Compound	Space group	Functional	Cell volume per atom [Å³/atom]	experiment
Ba4MnNi3As4N2	P1	DFT (PBEsol)	20.2	-
La8P8Se7S	Pm	r2SCAN meta-GGA	24.9	-
Sc2Ga3AlN6	C2/m	MACE-MPA-0 (machine-learned potential)	10.1	-
HfFe5	F-43m	DFT (PBEsol)	12.5	-
NaLi2Ca6N3Te3	C2/m	HSE06 hybrid DFT	20.9	-
Ti4Fe2As3	Amm2	DFT (PBEsol)	13.9	-
Ir3Pt	I4/mmm	DFT (PBEsol)	14.3	-
ordered In0.4Ga0.6Sb	I-4m2	r2SCAN meta-GGA	31.3	-
Ca3Ag3As2P	P-62m	r2SCAN meta-GGA	20.9	-
Pd5Au2Sb	I4/mmm	r2SCAN meta-GGA	16.2	-
CsUO3Cl	P2_1/m	DFT (PBEsol)	22.4	volume 22.59 Å³/atom (296 K, diffraction)
strontium gallate	Fd-3m	SOGGA11	12.9	SrGa2O4 (P21/c): volume 14.42 Å³/atom (diffraction)
Hf2SnS4Se2	Cm	r²SCAN+D3(BJ)	23.8	-
V5InC2	Immm	r²SCAN+D3(BJ)	11.8	-
Ta2Au	P4/nmm	DFT (PBEsol)	17.3	-
BaOsRhP2	I-4m2	PET-MAD-S 1.6 (machine-learned potential)	20.2	-